DFT results

Within PBEsol, HfZrO4 (HZO) (P21, No. 4) (remark: doubtful: it includes the strain energy of another functional's geometry) is found to have a formation energy from the elements of -3.63 eV per atom.
The (11-20) surface of CuPt-ordered GaAlAs2 (R3m) (6.1 Å film) was studied in HSE06@PBE, where its CBM depth below vacuum equals 4.63 eV.
Within r²SCAN, Sc2In3AlN6 (P3m1, No. 156) is found to have a unit cell dimension a of 3.196 angstrom and a c lattice constant of 15.65 angstrom.
A substitutional manganese impurity in body-centered cubic molybdenum (1 in 32) was studied in LAK (remark: doubtful: it includes the strain energy of another functional's geometry), where its ΔE_sub equals 0.24 eV.
Within r2SCAN+rVV10, NaFeAs (P4/nmm) is found to have a N(E) within ~0.4 eV of EF of 0.522 states/eV per atom.
Within HSE06, a (110)-oriented chalcopyrite zinc tin arsenide surface (4.1 Å film) is found to have a calculated smallest direct gap of 1.890 eV. Measurements on bulk ZnSnAs2 (I-42d) find a band gap of 0.65 eV.
Within HSE06@PBE, CsRbO2 (Imm2, No. 44) is found to have a calculated energy band gap of 3.37 eV.
a (11-20)-oriented GaAlInP3 surface (P3m1, No. 156) (7.9 Å film) was studied in HSE06, where its calculated smallest direct gap equals 2.315 eV.
Within PBE+D3(BJ), a neutral sulfur-on-tin antisite in TiSnS4 (P-3m1, No. 164) (under -1.2% of biaxial strain in the (0001) plane, 24-atom cell) is found to have an average outward breathing displacement of the defect's nearest neighbours of -0.106 angstrom and a max. displacement of host atoms of 0.108 angstrom.
Within PBE, a two-dimensional (2D) nanosheet of Bi2STe2 is found to have a VBM depth below vacuum of 4.69 eV.
a (11-20)-oriented K2PtC2 surface (P-3m1, No. 164) (10.4 Å film) was studied in r²SCAN, where its mean nearest-neighbor separation equals 2.030 angstrom, its separation of the film's two opposite outermost atomic planes equals 7.734 angstrom and its shortest nearest-neighbor distance equals 1.267 angstrom.
Na2PtH6 (Fm-3m) was studied in r²SCAN, where its formation energy from the elements equals -0.44 eV per atom.
A neutral yttrium monovacancy in YAl2Ge2 (P-3m1, No. 164) (30-atom cell) was studied in PBEsol, where its N(E) within ~0.4 eV of EF equals 0.250 states/eV per atom.
Within PET-OMat-S (machine-learned potential), a neutral cobalt-on-gallium antisite (12-fold site) in TiCoGa5 (P4/mmm, No. 123) (28-atom cell, from the pure elements) is found to have an energy of formation of -0.85 eV.
a (11-20)-oriented In2Ga3As5 surface (R3m, No. 160) (4.1 Å film) was studied in PET-OMAD-S (machine-learned potential), where its surface energy γ equals 0.49 J m⁻².
Within SevenNet-l3i5 (machine-learned potential), LiAg2Ga (Fm-3m, No. 225) is found to have an atomic volume of 16.3 Å^3/atom.
Ta4Nb2C2N (P1, No. 1) was studied in PBE (remark: doubtful: it includes the strain energy of another functional's geometry), where its formation energy from the elements equals -0.76 eV per atom.
HfZrGe2O8 (I-4m2, No. 119) was studied in r²SCAN, where its calculated energy band gap equals 4.61 eV.
Within PBE, a cadmium atom occupying an indium lattice site in Heusler LuAu2In (1 in 8) is found to have a ΔE_sub of 0.05 eV.
Within LDA, a neutral tungsten-on-molybdenum antisite (site 1 of 2) in WMo3S6Se2 (P-6m2, No. 187) (36-atom cell, from the pure elements) (remark: doubtful: it includes the strain energy of another functional's geometry) is found to have an energy of formation of 0.16 eV.
Within r²SCAN, a two-dimensional (2D) nanosheet of HfSe3 (hafnium triselenide) is found to have a highest Γ-point phonon frequency of the simulation cell of 298.8 cm⁻¹.
Within PBE, fcc palladium is found to have an atomic volume of 15.3 Å^3/atom. As measured, it has a volume of 14.75 Å³/atom (diffraction).
Within HSE06, a two-dimensional (2D) nanosheet of PbBr2 (lead dibromide) (R-3m, No. 166) (5 layers) is found to have a calculated smallest direct gap of 3.415 eV. Experimentally, bulk PbBr2 (Pnma) has a band gap of 4.1 eV (8 K, two-photon excitation spectroscopy).
Within PBE, Mg2CdZnO4 (P4/mmm, No. 123) is found to have a unit cell dimension a of 4.455 angstrom and a c lattice constant of 4.456 angstrom.
Sr4ZrTi3O12 (Im-3m) was studied in LDA, where its average electron effective mass equals 0.57 mₑ.
a (11-20)-oriented Fe2VN3 surface (P3m1, No. 156) (4.5 Å film) was studied in PBE (remark: doubtful), where its electron work function equals 4.56 eV.
The (001) surface of rock-salt ZnO (Fm-3m) (6.4 Å film) was studied in PBE, where its surface energy γ equals 0.60 J m⁻².
FeNiTi2O6 (R3) was studied in CHGNet 0.3.0 (machine-learned potential), where its atomic volume equals 10.6 Å^3/atom.
Within rev-vdW-DF2, a vanadium atom occupying a tantalum lattice site in TaWS3Te (P3m1, No. 156) (1 in 4) is found to have a ΔE_sub of 0.59 eV.
Within PW91, a neutral yttrium monovacancy in beta-YDS (33-atom cell) is found to have a total magnetic moment per cell of 3 Bohr magnetons and a maximum atom-resolved spin moment of 0.343 Bohr magnetons.
CsTlTiF6 (P3m1, No. 156) was studied in PBEsol, where its mean clamped-ion dielectric constant equals 2.733.
A silicon atom occupying an arsenic lattice site (next to 1 B) in AlBAs2 (R3m, No. 160) (1 in 14) was studied in optB86b-vdW (remark: doubtful: it includes the strain energy of another functional's geometry), where its ΔE_sub equals 1.25 eV.